(110)-oriented Fe2CoNiB2 surface (Fmm2, #42), 7.2 Å thick film / GGA-PBEsol / computed band gap 0.0 eV
(0001)-oriented β-trisilicon tetranitride surface, 4.4 Å thick film / PBEsol+D3(BJ) / EA 4.6 eV [experimental value: Si3N4 (amorphous): electron affinity 2 eV]
(11-20)-oriented hcp osmium surface, 12.4 Å thick film / GGA-PBE (remark: doubtful) / mean density of states in a window of roughly ±0.2 eV centred on E_F 1.046 states/eV per atom
(10-10)-oriented wurtzite zinc monoxide surface (P63mc, #186), 14.2 Å thick film / HSE06@PBE / ionization potential 7.4 eV [experimental value: ionisation energy 8 eV ((10-10) face)]
AlBN2 (P-4m2), neutral Al-on-B antisite, 32-atom cell, from the pure elements / GGA-PBEsol (remark: doubtful: it includes the strain energy of another functional's geometry) / energy of formation -1.1 eV
(001)-oriented Fe3Co2 surface (I4/mmm, #139), 14.1 Å thick film / GGA-PBEsol / mean density of states in a window of roughly ±0.2 eV centred on E_F 0.916 states/eV per atom / spin polarization near E_F -65.13 % / max. atomic spin moment m_s 2.907 μB
MgHgS2 (R3m), neutral Hg vacancy, 28-atom cell / GGA-PBEsol (remark: doubtful: the moment doesn't fit the electron count, so bands are partly filled on this k-mesh) / total spin magnetic moment of the cell 0.654 μB / max. atomic spin moment m_s 0.127 μB
TiNbC2 (R-3m), W substituting for Ti, 1 in 7 / LDA (remark: doubtful: it includes the strain energy of another functional's geometry) / substitution energy 1.7 eV
Pb4SSe2Te (Cm, #8) / HSE06@PBE / computed minimum direct band gap 1.296 eV
Hg2AsI (R3m, #160) / PBE+D3(BJ) (remark: without LO-TO splitting) / top zone-centre optical mode 189 cm^-1
(110)-oriented TiSiGe surface (F222, #22), 4.3 Å thick film / vdW-DF-cx / WF 3.7 eV
NaI (Fm-3m), (110) surface, 11.3 Å film / PET-OMat-S+D3(BJ) (machine-learned potential) / γ_surf 0.3 J/m2
WGeSi, (100)-oriented film, approx. thickness 8 Å, Ti instead of the outermost Ge / GGA-PBE / average nearest-neighbour interatomic distance 2.603 Å / out-of-plane distance between the outermost atoms 6.743 Å / nearest-neighbour separation between a substitutional atom and the host film 2.662 Å
In2GaAlSb4 (P3m1), Zn substituting for In (site 1 of 2), under -2.4% of biaxial strain in the (0001) plane (on the ordered crystal's own axes), 1 in 8 / GGA-PBEsol / substitution energy -0.1 eV
(010)-oriented Pb4SnS5 surface (Immm, #71), 11.6 Å thick film / LDA / EA 3.6 eV
Bi3SbS3Te3 (Cm, #8) / GGA-PBE / m_h* (harmonic average over directions) 0.297 m_e
Mo2SeTe3 (P3m1, #156), neutral antisite Se on the Mo sublattice (Se_Mo) (next to 3 Se and 3 Te), 24-atom cell, μ_i = μ_i(pure element) / r²SCAN+rVV10 / energy of formation 4.8 eV
HfZrN2 (P-3m1), neutral Hf vacancy, 32-atom cell, from the pure elements / GGA-PBEsol / energy of formation 4.5 eV
Al2InGaSb4 (P-42m, #111) / GGA-PBEsol / m_h* (harmonic average over directions) 0.089 m_e / modulus of rigidity (Hill average) 26.79 GPa / VRH Young's modulus 68.28 GPa / highest Gamma-point phonon wavenumber of the calculated cell 315.3 cm^-1 / energy relative to the composition-weighted average of Al3InSb4 and InGa3Sb4 in their P-43m forms 2.265 meV per atom / Poisson's ratio (Hill) 0.275
CdZrCSe (P3m1), (11-20) surface, 8.0 Å film / PW91 / ionization potential 4.7 eV
ScCu2InO4 (C2/m), N substituting for O (site 1 of 2), under -0.75% of biaxial strain in the (001) plane (on the ordered crystal's own axes), 1 in 16 / GGA-PBEsol / total spin magnetic moment of the cell 1 μB / max. atomic spin moment m_s 0.145 μB
SnGeH, atomically thin sheet, outermost H replaced by Cl / LDA / WF 6.1 eV
CdHg3SeSTe2 (Cm, #8) / GGA-PBE / highest Gamma-point phonon wavenumber of the calculated cell 225.2 cm^-1 / energy relative to the composition-weighted average of CdHg3Se2Te2 and CdHg3S2Te2 in their Cmm2 forms 0.767 meV per atom
CsCl (caesium chloride), (001)-oriented film, approx. thickness 14 Å, Tl instead of the outermost Cs / SCAN / EA 2.7 eV